When scheelite-type rubidium pertechnetate is calculated with HSE, the calculated least direct gap is 4.93 eV.
When CsScIBr3 [No. 14] is calculated with HSE, the calculated least direct gap is 4.22 eV, the calculated band gap with spin-orbit coupling is 3.98 eV, the density is 3.58 g/cm³ and the energy above competing phases is 22 meV/atom.
When Y2Si7O2 [R-3m] is calculated with HSE, the calculated least direct gap is 2.03 eV.
We ran HSE06+D3 on Mg2As2Te2S3 [No. 164] and found that its calculated least direct gap is 1.72 eV, its density is 4.88 g/cm³ and its energy above competing phases is 58 meV/atom.
In experiments on Ga2Te5 (I4/m), the smallest direct gap is 1.36 eV (film, optical absorption corrected for scattering). When digallium pentatelluride (Ga2Te5) [No. 87] is calculated with HSE, the calculated least direct gap is 1.55 eV.
We ran HSE on InAlO3 [P63/mmc] and found that its calculated least direct gap is 4.39 eV and its calculated band gap with spin-orbit coupling is 4.06 eV.
When (B3P4H16)(BF4) [No. 8] is calculated with HSE, the calculated least direct gap is 6.93 eV.
We ran HSEsol on Tl2Hg4AlCl9 [No. 1] and found that its calculated least direct gap is 3.89 eV, its calculated band gap with spin-orbit coupling is 3.65 eV, its density is 5.07 g/cm³ and its energy above competing phases is 45 meV/atom.
We ran HSE on ZnIn2SnN4 [No. 82] and found that its calculated least direct gap is 0.83 eV.
When GaS (3-layer polytype, R-3m) is measured, the band gap is 2.55 eV (film, room-temperature photoluminescence). When GaS (hexagonal (lamellar), P63/mmc) is measured, the density is 3.86 g/cm³. We ran HSEsol on GaS [R-3m] and found that its calculated least direct gap is 2.77 eV, its density is 3.80 g/cm³ and its energy above competing phases is 6 meV/atom.
When Cs5Tl3Ni8Cr12O48 [No. 146] is calculated with r²SCAN+U, the calculated least direct gap is 2.81 eV.
We ran HSE on carbon tetrafluoride phase II and found that its calculated least direct gap is 11.76 eV.
When CsIn(TeO3)BrCl [P21/c] is calculated with HSE, the calculated least direct gap is 4.39 eV, the calculated band gap with spin-orbit coupling is 4.28 eV, the density is 4.18 g/cm³ and the energy above competing phases is 40 meV/atom.
When PbBiTe2I [No. 11] is calculated with HSE06+D3, the calculated least direct gap is 0.52 eV, the density is 7.58 g/cm³ and the energy above competing phases is 52 meV/atom.
We ran HSE on MoBe4C3 [No. 194] and found that its calculated least direct gap is 0.86 eV.
We ran HSE on AuSbTe [No. 15] and found that its calculated least direct gap is 0.71 eV.